Computed values

Crystal  Space group  Functional  Result  measured
Na5Fe3O8  P-1  r²SCAN+U  largest atomic moment 3.96 μB; magnetisation 0.21 T; lead of parallel spins over the best other order -10 meV per magnetic atom  -
CsZnAsSe4  I-4  r²SCAN  formation energy -0.64 eV/atom  -
cesium trichlorocuprate(II) (CsCuCl3)  C2/c  r²SCAN  density 3.62 g/cm³; energy above competing phases -19 meV/atom; cohesive energy 3.10 eV/atom  -
K2MgH4  I4/mmm  HSE  volume 15.7 Å³/atom  volume = 15.82 Å³/atom (diffraction)